First-principles data

HSE06 predicts that MgCdSe<sub>2</sub> [Pna2<sub>1</sub>] has a calculated smallest direct gap of 2.59 eV and a calculated E<sub>g</sub> (with SOC) of 2.46 eV.

HSE06 gives ScV<sub>3</sub>O<sub>9</sub> [P2<sub>1</sub>] a calculated E<sub>g</sub> of 3.08 eV.

the study of a defect (r2SCAN, against HSE06's band edges) gives Fe on Ge's site in Be2SnGeP4 [I-4] an energy of formation of the defect with the Fermi energy at the gap centre, in the growth limit that favours it of 1.45 eV and an E<sub>form</sub> (lowest-energy defect site, midgap E<sub>F</sub>, growth conditions favouring the defect) of 1.45 eV.

r2SCAN+rVV10 predicts that Tl2GeSe3 [P-1] has a calculated E<sub>g</sub> of 1.24 eV. Experiment gives it a band gap of 1.7 eV (triclinic).

r2SCAN+U+rVV10 predicts that the (025) surface of MnFe<sub>3</sub>O<sub>5</sub> [Cmcm] has a surface energy γ of 1.28 J m-2.

r²SCAN gives La<sub>8</sub>Ge<sub>5</sub>Bi [I-4] a calculated E<sub>g</sub> of 0.00 eV.

r2SCAN+rVV10 gives the (110) surface of luzonite-type InGa3P4 [P-43m] a χ (semilocal DFT) of 3.86 eV and a semi-local DFT ionization potential (IP) of 5.47 eV.

r2SCAN+rVV10 gives orthorhombic Ca2Si [Pnma] an elongation of the equilibrium crystal habit of 1.02, an ECS flatness of 1.02, a dominant facet family's share of the equilibrium crystal shape (ECS) area of 15 %, a mean surface energy of the equilibrium morphology of 0.921 J m-2, a formation energy at a particle size of 5 nm of -0.361 eV/atom and an equilibrium morphology sphericity of 0.96.

r²SCAN predicts that CaPd<sub>2</sub>O<sub>4</sub> [I4<sub>1</sub>/a] has a mean surface energy of the equilibrium morphology of 1.248 J m-2, a dominant facet family's share of the equilibrium crystal shape (ECS) area of 32 %, an ECS flatness of 1, an elongation of the equilibrium crystal habit of 1.27, an equilibrium morphology sphericity of 0.95 and a formation energy at a particle size of 5 nm of -1.194 eV/atom.

a hydrogen-like model (on r2SCAN+rVV10's band mass) predicts that a H<sub>i</sub> center in OsPtSb<sub>6</sub> [C2/m] (remark: a hydrogen-like estimate) has an ionization energy of the deepest defect level, measured from the nearer band edge of 0.00 eV and a donor level below the CBM of 0.00 eV.

HSE06, as a correction to r2SCAN+rVV10 gives the (01-18) surface of CdInSbTe [R3m] an ionisation potential at the HSE06 level of 5.13 eV and an E<sub>vac</sub> − E<sub>CBM</sub> (HSE06, most stable face) of 4.13 eV.

r2SCAN+rVV10 predicts that BaSr<sub>2</sub>SeO<sub>6</sub> [P2<sub>1</sub>/c] (spin-restricted) has a theoretical density of 5.51 g/cm3 and a cohesive energy per atom of 4.87 eV/atom.

band alignment (HSE06, as a correction to r2SCAN+rVV10) predicts that the (110) surface of Cd<sub>3</sub>BeTe<sub>4</sub> [P-43m] has a HSE06 driving force for photocatalytic H₂ evolution at pH 7 of 0.57 eV, a depth of the valence band edge below the water oxidation level at pH 7 with the HSE06 hybrid functional of 0.46 eV and a minimum HSE06 band-edge margin of the lowest-energy surface for straddling the water redox potentials at neutral pH of 0.46 eV.

r²SCAN predicts that ZrFeSb [F-43m] has an E<sub>f</sub> of -0.43 eV/atom.

HSE06 gives Cd2Sb3Br [C2/c] a calculated E<sub>g</sub> of 1.37 eV.

r²SCAN gives Sc<sub>5</sub>BS<sub>4</sub> [I4/m] an average volume per atom of 17.3 Å3/atom.

HSE06 gives Sr<sub>2</sub>CaMoO<sub>6</sub> [P2<sub>1</sub>/c] a calculated smallest direct gap of 3.82 eV and a calculated E<sub>g</sub> (with SOC) of 3.78 eV. As measured, Sr2CaMoO6 (P21/c) has a band gap of 2.7 eV (powder, diffuse reflectance) and an optical gap of 2.7 eV (at room temperature, from the onset of optical absorption).

HSE06 gives Ba16Cu32O31Se [Imm2] a total magnetic moment per atom of 0.00 μ_B/atom.

band alignment (HSE06, as a correction to r2SCAN+rVV10) gives the (20-1) surface of Cu<sub>2</sub>Ga<sub>2</sub>TeS<sub>3</sub> [C2] a HSE06 driving force for photocatalytic H₂ evolution at pH 7 of 0.09 eV, a depth of the valence band edge below the water oxidation level at pH 7 with the HSE06 hybrid functional of 0.48 eV and a minimum HSE06 band-edge margin of the lowest-energy surface for straddling the water redox potentials at neutral pH of 0.09 eV.

PBEsol gives Zr<sub>2</sub>BS MAX phase an average volume per atom of 16.0 Å3/atom.

r2SCAN+rVV10 gives Fe(C2H2N9)2·4H2O [P21/c] an average volume per atom of 9.0 Å3/atom. In the lab, it shows a volume of 9.56 Å³/atom (296 K, diffraction).

r2SCAN+rVV10 predicts that a Pd<sub>i</sub> center in CuGeAsTe [R3m] has an interstitial palladium binding energy of -0.30 eV, a volume change on inserting one Pd atom of 11.1 Å3 and a net spin moment change of the simulation cell after inserting one palladium atom of 0.00 Bohr magnetons.

r²SCAN gives the (041) surface of Mg<sub>2</sub>MnPd<sub>5</sub> [Pbam] a vacuum work function of 4.34 eV.

optB86b-vdW gives PdAu2Te6 [P-31m] a theoretical density of 9.10 g/cm3, a decomposition energy (negative if stable) of 0 meV atom⁻¹ and a DOS(E<sub>F</sub>) of 0.54 per eV per atom.

DD-r2SCANH with spin-orbit coupling gives Mg<sub>3</sub>CdS<sub>4</sub> [P-4m2] a DD-r²SCANH direct–fundamental gap difference E<sub>g</sub>,dir − E<sub>g</sub> of 0.00 eV.

r²SCAN predicts that Fe<sub>2</sub>Co<sub>13</sub> [P-1] has a shear modulus of elasticity of 81 GPa and a Young's modulus (Y) of 214 GPa.

a hydrogen-like model (on r2SCAN's band mass) predicts that a Si<sub>Bi</sub> center in tetragonal β-bismuth oxide (remark: a hydrogen-like estimate) has a donor level below the CBM (HSE06) of 0.00 eV and a HSE06 energy separation between the deepest defect level and the nearest band edge of 0.00 eV.

r²SCAN predicts that La2Ni4CuGe3 [P4mm] has a theoretical density of 7.73 g/cm3, a decomposition energy (negative if stable) of 51 meV atom⁻¹, a cohesive energy per atom of 4.74 eV/atom and a DOS(E<sub>F</sub>) of 0.75 per eV per atom.

r²SCAN predicts that Ti<sub>2</sub>Cu<sub>3</sub> [I4/mmm] has a shear modulus of elasticity of 54 GPa and a Young's modulus (Y) of 145 GPa.

r²SCAN predicts that SrPdIn2 [Cmcm] has a theoretical density of 7.11 g/cm3, a decomposition energy (negative if stable) of -28 meV atom⁻¹, a cohesive energy per atom of 3.37 eV/atom and a DOS(E<sub>F</sub>) of 0.40 per eV per atom.

HSE06 gives melilite-type Ba<sub>2</sub>MgGe<sub>2</sub>O<sub>7</sub> an average volume per atom of 16.3 Å3/atom.

r2SCANh predicts that CaMg15Zn16S32 [I-4m2] has an E<sub>f</sub> of -1.34 eV/atom.